[GGA-PBEsol] HfPd5Al in P4/mmm, No. 123: near-Fermi-level density of states (DOS, window half-width ≈ 0.4 eV) = 0.209 states/eV per atom
[r²SCAN] Zr3Ta3Al2C4 in P3m1, No. 156: near-Fermi-level density of states (DOS, window half-width ≈ 0.4 eV) = 0.306 states/eV per atom
[r²SCAN] RbMnAs in P4/nmm, No. 129: near-Fermi-level density of states (DOS, window half-width ≈ 0.4 eV) = 0.324 states/eV per atom, maximum site-projected spin moment = 3.780 μB; vs experiment: ordered moment 4.05 μB (for Mn, at 10.6 K, by neutron diffraction)
[r²SCAN] ordered TiPdIn0.5Ga0.5 in P-6m2, No. 187: near-Fermi-level density of states (DOS, window half-width ≈ 0.4 eV) = 0.696 states/eV per atom
[rev-vdW-DF2] SnPt4Se10 in P-3m1, No. 164, Bi incorporated on the Sn sublattice (Bi_Sn), substituted fraction x = 1/4: near-Fermi-level density of states (DOS, window half-width ≈ 0.4 eV) = 0.205 states/eV per atom
[HSE03] SrMn2Si2 in Fmmm, No. 69: near-Fermi-level density of states (DOS, window half-width ≈ 0.4 eV) = 0.311 states/eV per atom, spin polarization around the Fermi energy = -7.57 %, maximum site-projected spin moment = 4.162 μB
[LAK] NbPdSi in Pnma, No. 62: near-Fermi-level density of states (DOS, window half-width ≈ 0.4 eV) = 0.513 states/eV per atom
[GGA-PBEsol] ScNbB3 in Cmcm, No. 63, neutral missing B atom (V_B) (site 1 of 3), 50 atoms/cell: near-Fermi-level density of states (DOS, window half-width ≈ 0.4 eV) = 0.316 states/eV per atom
[r²SCAN] Zn3Al2Sn3N8 in Pm, No. 6: near-Fermi-level density of states (DOS, window half-width ≈ 0.4 eV) = 0.102 states/eV per atom
[GGA-PBEsol] ZrCu5Al7 in C2, No. 5, neutral missing Cu atom (V_Cu) (next to 7 Al and 3 Cu), 26 atoms/cell: near-Fermi-level density of states (DOS, window half-width ≈ 0.4 eV) = 0.270 states/eV per atom
[r²SCAN] MgPt2Si2 in C2/m, No. 12, neutral C interstitial (C_i), 30 atoms/cell: near-Fermi-level density of states (DOS, window half-width ≈ 0.4 eV) = 0.251 states/eV per atom
[HSE] Hf2Ta2C3 in P-1, No. 2: near-Fermi-level density of states (DOS, window half-width ≈ 0.4 eV) = 0.225 states/eV per atom
[r²SCAN+SOC] Al4Zr2C5 in C2/m, No. 12, Br incorporated on the C sublattice (Br_C) (next to 6 Zr), substituted fraction x = 1/15: near-Fermi-level density of states (DOS, window half-width ≈ 0.4 eV) = 0.163 states/eV per atom
[OFR2] Sc4FeCo3 in I4/mmm, No. 139, Rh incorporated on the Co sublattice (Rh_Co) (site 1 of 2), substituted fraction x = 1/12: near-Fermi-level density of states (DOS, window half-width ≈ 0.4 eV) = 0.706 states/eV per atom
[r²SCAN] Y8Ge5S in I-4, No. 82, As incorporated on the Ge sublattice (As_Ge) (site 2 of 2), substituted fraction x = 1/10 (remark: doubtful: the cells may differ in a second way, such as a distortion that only some of them made, so their differences needn't come from the stated change): near-Fermi-level density of states (DOS, window half-width ≈ 0.4 eV) = 0.676 states/eV per atom
[vdW-DF-C09] TiN in Pm-3m, No. 221: near-Fermi-level density of states (DOS, window half-width ≈ 0.4 eV) = 0.819 states/eV per atom